γ′-Fe3PdN by r²SCAN => magnetization M 1.76 μB per atom
Ba24Sc23GaO60 [Pm, No. 6] by r²SCAN => magnetization M 0.00 μB per atom
Ta3O8 [Pmc21, No. 26] by HSE06 => calculated density 7.55 g/cm3, E_compound − E_competing phases 117 meV atom⁻¹
Ba7MgMn4Fe4O24 [Cm, No. 8], (111) slab by r²SCAN => surface energy σ 0.81 J/m^2
Mn6ZnGaN2 [Fm-3m, No. 225], (100) slab by r²SCAN => surface energy σ 1.30 J/m^2
Ti4V3 [P21/m, No. 11] by PBEsol => calculated density 5.45 g/cm3, E_compound − E_competing phases 96 meV atom⁻¹, density of states at the Fermi energy 1.37 per eV per atom
K3Al2As3 [P21/m, No. 11] by r2SCAN+rVV10 => magnetization M 0.00 μB per atom
GeSi7 [P-43m, No. 215] by r²SCAN => high-frequency dielectric constant ε_∞ (r2SCAN) 12.04
SrTeO4 [Pbcn, No. 60] by PBE0 => V/N 15.4 Å3/atom [expt.: volume 15.40 Å³/atom (295 K, diffraction)]
CdI2-type ZrTe2 by r²SCAN => V/N 32.6 Å3/atom
Co2AlSi [Fm-3m, No. 225], double counting: fixed, kelvin: 600 by r2SCAN+DMFT at 600 K with a fixed double counting => relative DMFT spectral weight of the magnetic ions at the poorer gap edge (taken as 0 for no gap or a gap set by a wide band) 0.00 %
CaCu3Ir4O12 [Im-3, No. 204], compare: mixture by PBEsol => V_0 (PBEsol) 10.24 Å3/atom, E_f (PBEsol) -0.963 eV/atom, maximum local magnetic moment (PBEsol) 0.00 Bohr magnetons